{"formula": "ordered Ta0.5Nb0.5", "sg": "Cmmm", "case": "(010) surface plane, 4.6 Å thin film", "xc": "optB88-vdW", "work function φ [eV]": 4.90}
{"formula": "MnFe2", "sg": "P-3m1", "case": "(10-10) surface plane, 6.8 Å thin film", "xc": "DFT (PBEsol)", "surface energy [J/m²]": 3.18}
{"formula": "Ta4Co8Al3Ag", "sg": "I4/mmm", "xc": "PET-OMat-S (machine-learned potential)", "average volume per atom [Å³/atom]": 13.4}
{"formula": "PtSn4", "sg": "Ccce", "case": "(001) surface plane, 12.8 Å thin film", "xc": "rev-vdW-DF2", "calculated band gap E_g [eV]": 0.00, "measured": "bulk PtSn4 (orthorhombic PtSn4 type, Ccce): band gap = 0 eV (metallic, no gap)"}